First-principles data

## monoclinic B4C (Cm, no. 8)
HSE06 results
calculated maximum gap around the Fermi energy: 3.817 eV
calculated highest occupied to lowest unoccupied eigenvalue gap: 3.817 eV
experimental value: B4C (R-3m): band gap 2.09 eV (optical measurements)

## triclinic NiPtPd4Ge3 (P1, no. 1), neutral germanium vacancy defect (site 1 of 3), 27-atom supercell
optB88-vdW results
density of states N(E) averaged over approximately E_F ± 0.4 eV: 0.406 states/eV per atom

## tetragonal Bi2Zn2Ba (I4/mmm, no. 139)
AM05 results
density of states N(E) averaged over approximately E_F ± 0.4 eV: 0.255 states/eV per atom

## tetragonal ScGeTaO6 (P4_2nm, no. 102), titanium dopant on a scandium site, 1/4 substitution
HSE06 results
remark: doubtful: it includes the strain energy of another functional's geometry
energy of substitution: 1.37 eV

## tetragonal GaCu2BaS4 (I-42m, no. 121), neutral carbon interstitial, pure-element reservoirs, 32-atom supercell
SevenNet-0 (machine-learned potential) results
E_form: 2.16 eV

## In2GaAl3P6 (C2), neutral P vacancy (next to 2 Al and 2 In), 36-atom cell
HSE06 results
remark: doubtful: the moment doesn't fit the electron count, so bands are partly filled on this k-mesh
calculated maximum gap around the Fermi energy: 0.985 eV
calculated highest occupied to lowest unoccupied eigenvalue gap: 0.000 eV
total magnetization of the cell: 0.750 Bohr magnetons
highest spin moment of any atom: 0.082 Bohr magnetons

## tetragonal Cu3Ge (I4/mmm, no. 139), (100) facet, 7.3 Å thick
r2SCAN results
surface energy σ: 1.31 J m⁻²

## trigonal RhHfP (P31m, no. 157), neutral hafnium antisite on the rhodium site, pure-element reservoirs, 27-atom supercell
PBEsol results
E_form: 1.39 eV

## Ca3Pd2Sn3 (C2/m), (010) surface, 9.2 Å film
AM05 results
density of states N(E) averaged over approximately E_F ± 0.2 eV: 0.521 states/eV per atom

## CaLa2SbN (P4/mmm), neutral Ca vacancy, 30-atom cell
r2SCAN results
average outward displacement of the defect's nearest neighbors: 0.161 Å
greatest distance moved by any host atom: 0.311 Å

## orthorhombic CuAg7 (Cmmm, no. 65), (100) facet, 19.4 Å thick
EAM (force field) results
surface energy σ: 1.05 J m⁻²

## monoclinic NbAlO4 (P2/c, no. 13), neutral oxygen vacancy defect (next to 2 Al and 1 Nb), 48-atom supercell
PBEsol+DMFT results
largest long-lived d-shell local moment in the paramagnetic state: 0.045 Bohr magnetons
max. instantaneous d moment: 1.384 Bohr magnetons

## stannite Cu2CdSnSe4 (I-42m), Au substituting for Cu, 1 in 10
HISS results
calculated maximum gap around the Fermi energy: 1.102 eV
calculated highest occupied to lowest unoccupied eigenvalue gap: 1.102 eV
experimental value: undoped Cu2CdSnSe4 (I-42m): band gap 0.96 eV

## Hf2TaSSe5, Nb substituting for Ta in a sheet, 1 in 5
BEEF-vdW results
remark: doubtful: it includes the strain energy of another functional's geometry
energy of substitution: -0.25 eV

## wolframite TaInO4 (P2/c, no. 13), germanium dopant on an indium site, 1/4 substitution
DSH results
remark: doubtful: a hybrid seldom loses a moment, so this one has probably kept a false state from its start
calculated maximum gap around the Fermi energy: 3.947 eV
calculated highest occupied to lowest unoccupied eigenvalue gap: 0.000 eV
total magnetization of the cell: 0.000 Bohr magnetons
highest spin moment of any atom: 0.000 Bohr magnetons

## tetragonal SnGe5Si2 (I-4, no. 82), indium dopant on a tin site, 20% In substitution
HSE06 results
calculated highest occupied to lowest unoccupied eigenvalue gap: 0.000 eV